Crystal	Space group	Case	measured	Method	Remark	Result
I5 Li2 Mn1	Cm, monoclinic	neutral vacant Li site (VLi), 32-atom cell, from the pure elements	-	MACE-MPA-0 (machine-learned potential)	-	formation energy E_f 2.58 eV
Cd5SeTe4	Cm	Cl substituting for Te (site 2 of 2), 1 in 12	undoped Cd5SeTe4 (alloy, F-43m): band gap = 1.43 eV (photoluminescence)	PBEsol+D3(BJ)	-	calculated largest E_g near the Fermi energy 0.427 eV; calculated energy separation between the highest filled and lowest empty states 0.000 eV
calcite-type nickelous carbonate	-	neutral O self-interstitial (Oᵢ), 40-atom cell, from the pure elements	-	DFT (PBEsol)	not the ground state	formation energy E_f 3.39 eV
chalcopyrite zinc tin diarsenide	-	Co on the Sn site (CoSn), 1 in 10	-	OFR2	doubtful: it includes the strain energy of another functional's geometry	ΔE_sub 1.39 eV
C2 In1 Sn1 Y4(11-20) surface	P-6m2, hexagonal	7.1 Å film	-	vdW-DF2	-	E_vac − E_F 2.11 eV
TiTaCu2Ge4	P4mm	neutral Ta vacancy, 32-atom cell, from the pure elements	-	PET-MAD-S 1.6 (machine-learned potential)	-	formation energy E_f 1.75 eV
Br5 Na2 Tl3	-	thin (100)-oriented layer, about 13 Å thick (on the ordered crystal's own axes), with Cs for the outermost Tl	-	HSE12+SOC	-	ionization potential 5.31 eV
Ag1 Bi1 O1 Se1(101) surface	P4/nmm, tetragonal	3.7 Å film	-	DFT (PBEsol)	-	E_vac − E_CBM 3.54 eV
Au2 Cu1 Sn3(11-20) surface	P6₃22, hexagonal	3.7 Å film	-	r2SCAN meta-GGA	-	E_surf 0.56 J m-2
Ag3 Ba1 Y2(110) surface	P4/mmm, tetragonal	5.2 Å film	-	DFT-LDA	doubtful: it includes the strain energy of another functional's geometry	E_surf 1.03 J m-2
Co3 Ge4 Ir1 Ta4	R3m, rhombohedral	-	-	r2SCAN meta-GGA	-	mixing enthalpy with respect to P-43m TaCoGe and P-43m TaIrGe 14.63 meV atom⁻¹
Ge5 Mo3 Si3 V1	Pm, monoclinic	neutral vacant Si site (Va_Si) (next to 2 Ge, 2 Mo and 2 V), 24-atom cell, from the pure elements	-	r2SCAN meta-GGA	-	formation energy E_f 3.26 eV
Ir2 V1(001) surface	I4₁/amd, tetragonal	5.8 Å film	-	DFT-LDA	-	net magnetic moment μ 0.00 μ_B/atom
Pd3 W1(100) surface	I4/mmm, tetragonal	3.8 Å film	-	TM	-	E_vac − E_F 5.09 eV
Li2 Mn1 O6 Te1	R3, rhombohedral	-	-	HSE12	-	calculated largest E_g near the Fermi energy 3.428 eV; calculated energy separation between the highest filled and lowest empty states 3.428 eV; maximum site-projected spin moment 2.792 μ_B
ordered W₀.₅Mo₀.₅STe	Pm, monoclinic	-	-	DFT-LDA	-	mean atomic volume 20.3 Å^3/atom
Be2Si2As3P	Pm	-	-	DFT (PBEsol)	doubtful	electron effective mass m* 0.31 m_e
Ru2 Ta1 Ti3	P4/mmm, tetragonal	-	-	SOGGA	-	calculated E_gap 0.00 eV
PtAg	R-3m	(0001) surface, 9.4 Å film	-	PET-OMat-S (machine-learned potential)	-	E_surf 0.94 J m-2
ordered Mg₀.₁₂₅Cd₀.₇₅Zn₀.₁₂₅Se	I-4m2, tetragonal	neutral Zn on the Cd site (ZnCd), 32-atom cell, from the pure elements	-	DFT (PBEsol)	-	formation energy E_f -0.09 eV
In3Au3PdSn2	P3m1	-	-	r²SCAN+SOC	-	D(E) averaged from about 0.4 eV below to about 0.4 eV above E_F 0.336 states/eV per atom
B2 PdIn	-	-	-	HISS	-	D(E) averaged from about 0.4 eV below to about 0.4 eV above E_F 0.245 states/eV per atom
Sb2 Sc3 Te1	P6₃/mmc, hexagonal	neutral Te on the Sc site (TeSc) (next to 6 Sb), 48-atom cell	-	MS-B86bl	-	D(E) averaged from about 0.4 eV below to about 0.4 eV above E_F 0.501 states/eV per atom
Hf1 Si8 Ti2 V1	P1, triclinic	neutral vacant Ti site (Va_Ti) (site 2 of 2), 36-atom cell, from the pure elements	-	r2SCAN meta-GGA	-	formation energy E_f 2.41 eV